Task: estimate the DFT (PBEsol) result for PbHgSSe (P3m1, no. 156) (remark: doubtful).
Answer: volume 31.7 Å³/atom

Task: estimate the DFT (PBEsol) result for Ag5Zn8 (I-43m, no. 217) (+1.5% [111] uniaxial strain).
Answer: lattice constant a 9.238 Å, density 8.953 g/cm³, mean distance to the nearest neighbour 2.629 Å, shortest distance from Zn to its first shell of neighbours 2.606 Å, longest distance from Zn to its first shell of neighbours 2.969 Å and mean transverse strain -0.573 %
Experiment gives unstrained Ag5Zn8 (gamma-brass type (D8_2), I-43m) a = 9.341 Å.

Task: estimate the DFT (PBEsol) result for a two-dimensional crystal of In2Ga4Se3S3 (uniaxial strain of +6% parallel to the shortest primitive vector) (remark: doubtful).
Answer: hole mass (harmonic mean over directions) 3.111 m_e

Q: What does MACE-MPA-0 (machine-learned potential) give for ZrWO5 (I4mm, no. 107)?
A: The volume is 20.1 Å³/atom.

Task: estimate the BLYP result for YF3 (Pm-3m).
Answer: mean electron mass 0.56 m_e

Task: estimate the DFT (PBE) result for Cu3Au-type PdCu3.
Answer: density of states within about 0.2 eV of the Fermi level 0.369 states/eV per atom and mean Fermi velocity 6.313 10⁵ m/s

Q: What does GFN1-xTB (tight binding) give for w-InN (-2% (10-10) biaxial strain)?
A: The energy relative to the unstrained cell is 5.603 meV/atom and the mean in-plane stress, positive in tension is -2.610 GPa.

Task: estimate the DFT (PBE) result for ordered Ta0.5Nb0.5N (Ama2, no. 40) (-1.6% (100) biaxial strain).
Answer: energy relative to the unstrained cell 13.89 meV/atom and mean in-plane stress, positive in tension -12.91 GPa

Task: estimate the DFT (PBEsol) result for K2SeBr6 (Fm-3m) (+2.25% biaxial strain in the (001) plane).
Answer: energy relative to the unstrained cell 1.636 meV/atom and mean in-plane stress, positive in tension 0.369 GPa

Q: What does DFT (PBEsol) give for WO2 (Fm-3m, no. 225) (at a pressure of 6 GPa)?
A: The calculated band gap is 0.00 eV.

Task: estimate the DFT (r2SCAN) result for Nb2CN (Fd-3m, no. 227).
Answer: volume 11.1 Å³/atom

Task: estimate the DFT (PBEsol) result for zincblende AlAs.
Answer: hole mass (harmonic mean over directions) 0.218 m_e

Task: estimate the rigid-ion Morse (force field) result for MgCoO2 (R-3m) (at 4 GPa).
Answer: volume 9.3 Å³/atom

Task: estimate the PET-OMat-S (machine-learned potential) result for Sc3Al2N5 (R-3m) (-1.5% biaxial strain in the (0001) plane).
Answer: energy relative to the unstrained cell 7.605 meV/atom and mean in-plane stress, positive in tension -8.123 GPa

Q: What does PBE+D3(BJ) give for Ta2Re2S5Se3 (Pm, no. 6)?
A: The volume is 18.6 Å³/atom.

Task: estimate the DFT (PBEsol) result for MoAs2 (C2/m, no. 12) (C2/m before relaxation).
Answer: lattice constant a 9.046 Å, lattice constant b 3.280 Å, lattice constant c 7.681 Å, density 8.202 g/cm³, mean distance to the nearest neighbour 2.535 Å and β of the conventional cell 119.1 °
When it is measured, a = 9.064, b = 3.295, c = 7.715 Å (on the paper's own axes).

Q: What does DFT-LDA give for Ag2GaFeTe4 (I-4, no. 82) (using the Ag2GaAlTe4 cell parameters)?
A: The net moment is 0.44 μB/atom.

Task: estimate the PET-OMAD-S (machine-learned potential) result for Hf2RuNi (P4/mmm, no. 123) (+2% (001) biaxial strain).
Answer: energy relative to the unstrained cell 9.529 meV/atom and mean in-plane stress, positive in tension 4.543 GPa

Q: What does DFT (PBEsol) give for La2BiSb3 (Aem2, no. 39) (-2% (001) biaxial strain)?
A: The mean in-plane stress, positive in tension is -2.550 GPa.

Q: What does DFT (PBE) give for NaMnO2 (P-1, no. 2) (+1% [001] uniaxial strain)?
A: The volume is 11.3 Å³/atom.
As measured, unstrained NaMnO2 (C2/m) has a volume of 10.70 Å³/atom (diffraction).

Task: estimate the PET-OMAD-S (machine-learned potential) result for cubic ZrN (+2% [110] uniaxial strain).
Answer: energy relative to the unstrained cell 4.078 meV/atom and uniaxial stress, positive in tension 5.586 GPa

Task: estimate the DFT (PBE) result for Ba3Mg2Bi3 (P-4m2, no. 115) (using the Ba3La2Bi3 cell parameters).
Answer: density of states within about 0.2 eV of the Fermi level 0.508 states/eV per atom

Task: estimate the DFT (PBEsol) result for a sheet of TiTe2.
Answer: density of states within about 0.2 eV of the Fermi level 0.465 states/eV per atom

Q: What does TASK give for Hg6S5Se (P3m1, no. 156) (remark: doubtful: the gap is so narrow that the bands may be inverted)?
A: The mean electron mass is 0.05 m_e.

Q: What does DFT (PBE) give for a two-dimensional crystal of Sb2Se2Te (uniaxial ΔL/L0 = +1.5% along the in-plane direction orthogonal to a shortest lattice vector)?
A: The ionization energy is 5.54 eV.

Task: estimate the DFT (PBE) result for a two-dimensional crystal of Sb2Te3 (uniaxial ΔL/L0 = +4% along the in-plane direction orthogonal to a shortest lattice vector).
Answer: ionization energy 4.69 eV

Q: What does DFT (PBE) give for BiSeCl (Pnma, no. 62) (at a pressure of 3 GPa) (remark: doubtful: the cell's symmetry or starting geometry may have kept it from a lower structure)?
A: The volume is 29.1 Å³/atom.

Q: What does DFT (r2SCAN) give for ordered Sn0.125Si0.875 (P-43m, no. 215)?
A: The density is 3.017 g/cm³, the mean distance to the nearest neighbour is 2.399 Å, the lattice constant a is 5.578 Å and the mean distance from the Sn site to its 4 nearest neighbours is 2.528 Å.

Task: estimate the r²SCAN+rVV10 result for CdMgS2 (P3m1) (remark: without LO-TO splitting).
Answer: top optical phonon 335 cm-1

Task: estimate the PBE+D3(BJ) result for ordered W0.5Mo0.5S2 (P-6m2, no. 187) (+0.5% (0001) biaxial strain).
Answer: hole mass (harmonic mean over directions) 0.654 m_e, energy relative to the unstrained cell 0.785 meV/atom and mean in-plane stress, positive in tension 1.436 GPa

Q: What does DFT (PBEsol) give for Hg4SSe2Te (P3m1) (remark: without LO-TO splitting)?
A: The top optical phonon is 241 cm-1.

Q: What does DFT (r2SCAN) give for BiGe2InTe5 (P3m1) (remark: doubtful: it includes the strain energy of another functional's geometry)?
A: The energy of formation is -0.17 eV/atom.